DFT results

| crystal | symmetry | case | method | remark | result | expt. |
|---|---|---|---|---|---|---|
| Sr2YH7 | Immm | - | DFT (r2SCAN) | - | conduction-band effective mass 0.88 m₀ | - |
| AuAl9 | Cmcm | - | r²SCAN, at 300 K with vibrations | - | equilibrium volume at 300 K (r2SCAN + phonons) 16.99 Å^3/atom | - |
| NaLiGa2Te4 | I-4 | - | r²SCAN+rVV10 | - | net magnetization 0.0 Bohr magnetons per atom | - |
| Li2Ge2O5 | Ccc2 | - | DFT (r2SCAN) | - | conduction-band effective mass 0.53 m₀ | - |
| ThRhGeH | P-6m2 | - | DFT (r2SCAN) | - | net magnetization 0.0 Bohr magnetons per atom | - |
| Rb2TeSe4 | C2/m | - | hybrid DFT (HSE06) | - | theoretical band gap Eg 1.7 eV | - |
| K2ScReO6 | P4mm | - | r²SCAN, of the electrons alone, at long wavelengths | - | RI 2.175; birefringence 0.044 | - |
| K2TlCl3 | Cmmm | - | DFT (r2SCAN) | - | crystal density 3.55 g/cm^3; energy above the convex hull of competing phases 37 meV per atom; E_coh 3.11 eV atom⁻¹ | - |
| CsCl-type YAl | - | - | isotropic Eliashberg theory in PBEsol | - | isotropic Eliashberg Tc 0.0 K | - |
| RbGeH3 | Cm | - | r²SCAN+rVV10 | - | E_form -0.2 eV atom⁻¹ | - |
| rutile (TiO2) | - | - | DFT (r2SCAN) | - | crystal density 4.25 g/cm^3; energy above the convex hull of competing phases 14 meV per atom; E_coh 6.77 eV atom⁻¹ | density = 4.2 g/cm³ (rutile, 293 K), cohesive energy = 6.6 eV per atom (rutile) |
| SnTe | P63/mmc | - | r²SCAN+rVV10 | - | average volume per atom 32 Å^3/atom | SnTe (Fm-3m): volume = 31.11 Å³/atom (diffraction) |
| Hg2BOF3 | Pnma | - | hybrid DFT (HSE06) | - | theoretical band gap Eg 3.2 eV | - |
| LaOs4Sb12 | Im-3 | - | DFT (r2SCAN) | - | average volume per atom 24 Å^3/atom | - |
| Pd3Se | I-42m | - | r²SCAN+rVV10 | - | theoretical band gap Eg 0.0 eV | - |
| K2MgSnTe4 | I-42m | - | the Wannier-Mott model (on r²SCAN's masses and permittivity) | - | Wannier-Mott exciton radius 12.6 angstrom; Wannier–Mott exciton Rydberg energy Ry* 0.091 eV | - |
| CuC4N3 | Cc | - | DD-r²SCANH with spin-orbit coupling | - | theoretical band gap Eg 5.9 eV | - |
| BaCa2P2 | P-3m1 | - | DFT (r2SCAN) | - | dimensionless Fröhlich parameter α (electrons) 1.62; Fröhlich polaron binding energy for electrons 50.6 meV; high-frequency dielectric constant ε∞ used in the polaron model 6.08; zero-frequency permittivity ε(0) used in polaron modelling 14.1; mode-averaged longitudinal polar-optical phonon energy 30 meV | - |
| zinc-blende GeSi | - | - | DFT (PBEsol) | - | thermal pressure coefficient at 300 K (PBEsol) 1.02 MPa/K | - |
| Ba2Ni9B6 | R-3c | - | DFT (r2SCAN) | - | net magnetization 0.0 Bohr magnetons per atom | - |
| Cs9Mo6Re5O40 | P1 | NSP calculation | DFT (r2SCAN) | - | E_form -2.1 eV atom⁻¹ | - |
| Sr3PbSe4 | Pm-3m | - | r²SCAN+rVV10 | - | DOS effective mass of electrons mde 0.72 m₀; effective electron mass mn* in the direction of lowest mass 0.20 m₀; largest principal value of the conduction-band effective mass tensor 0.20 m₀; interband spacing to the next-higher band at the electron band edge 0.00 eV; DOS effective mass md* for holes 0.19 m₀; hole effective mass in the lightest direction 0.20 m₀ | - |
| Rb2LiPO4 | F-43m | - | hybrid DFT (HSE06) | - | theoretical smallest direct band-gap energy Eg,dir 5.90 eV | - |
| MoReO6 | Fm-3m | - | DFT (r2SCAN) | - | E_form -1.9 eV atom⁻¹ | - |
| PbIn2Te4 | I-4 | - | DFT (r2SCAN) | - | crystal density 5.57 g/cm^3; energy above the convex hull of competing phases 68 meV per atom; E_coh 2.79 eV atom⁻¹ | - |
| SrPd9Sb2P3 | P4mm | - | DFT (r2SCAN) | - | E_form -0.6 eV atom⁻¹ | - |
| Ba2BrF2 | P4mm | - | optB86b-vdW | - | theoretical band gap Eg 0.0 eV | - |
| CaCdSn2O6 | R3 | - | hybrid DFT (HSE06) | - | theoretical smallest direct band-gap energy Eg,dir 3.28 eV; crystal density 6.47 g/cm^3; energy above the convex hull of competing phases 35 meV per atom | - |
| CsRbGeF4 | Pnma | - | r²SCAN+rVV10 | - | E_form -2.7 eV atom⁻¹ | - |
| YBiO2Cl2 | P4/nmm | - | r²SCAN+D4 | - | E_form -2.5 eV atom⁻¹ | - |
| Rb4MgMoN4 | I222 | - | r²SCAN with independent particles and HSE06's gap, at 589 nm | - | refractive-index anisotropy Δn at 589 nm (when below the direct energy gap) 0.229; n at 589 nm (for ħω < direct Eg) 2.18 | - |
| InBr | Cmcm | - | DFT (r2SCAN) | without LO-TO splitting | maximum zone-center phonon frequency (no LO-TO splitting) 96 cm⁻¹ | - |